First-principles data

Task: estimate the r²SCAN+rVV10 result for BeAlPTe in Pmn21, no. 31.
Answer: ρ_calc 3.78 g/cm^3, formation energy with respect to competing phases 26 meV per atom and E_coh per atom 3.99 eV atom⁻¹

Q: What does HSE06+D3 give for ZrS2 in P-3m1, no. 164?
A: The formation enthalpy is -1.75 eV atom⁻¹.
Measurements on it find a formation enthalpy of -135.3 kcal/mol (298 K).

Q: What does the learned potential PET-MAD, at its own relaxed structure and not DFT's give for Li2Ag2GeS4 in Pban, no. 50?
A: The average atomic volume calculated with a machine-learning force field (MLFF) is 23.33 Å3/atom, the energy of formation ΔEf from a machine-learned interatomic potential is -0.692 eV atom⁻¹ and the energy with respect to competing phases using a machine-learning interatomic potential is 46 meV per atom.

Q: What does PBE give for half-Heusler YAuSn in F-43m?
A: The atomic volume is 25.5 Å3/atom.
Experimentally, YAuSn (P63mc) has a volume of 22.87 Å³/atom (diffraction).

Task: estimate the HSE06 result for TlAl(SO4)2 in P-3m1, no. 164.
Answer: net magnetic moment μ 0.00 μB per atom

Task: estimate the r2SCAN result for CsRbP3 in Fmmm, no. 69.
Answer: formation enthalpy -0.59 eV atom⁻¹

Task: estimate the PBE result for MnAl3O6 in P-1, no. 2.
Answer: theoretical energy gap 0.31 eV

Q: What does PBE give for LaPtSb in P63/mmc?
A: The net magnetic moment μ is 0.00 μB per atom.

Q: What does PBE give for Ni7Cu2Al5 in R-3m?
A: The ρ_calc is 6.73 g/cm^3, the formation energy with respect to competing phases is 11 meV per atom, the E_coh per atom is 4.61 eV atom⁻¹ and the density of states at the Fermi energy is 0.52 per eV per atom.

Q: What does r2SCAN give for Gd2ZnTe4 in Fd-3m (remark: the magnetic order is undecided)?
A: The largest atomic magnetic moment is 7.03 Bohr magnetons, the Js is 0.00 T, the spin polarization ratio at the Fermi energy (absolute value) is 0.0 % and the energy advantage of parallel spin alignment over the best alternative arrangement is -1 meV per magnetic atom.

Q: What does r²SCAN+U give for YCr3Ti4O12 in Im-3, no. 204?
A: The formation enthalpy is -2.94 eV atom⁻¹.

Q: What does r²SCAN+U give for CsFeF3 in P-1?
A: The atomic volume is 16.8 Å3/atom.
In the lab, CsFeF3 (P63/mmc) shows a volume of 16.31 Å³/atom (diffraction).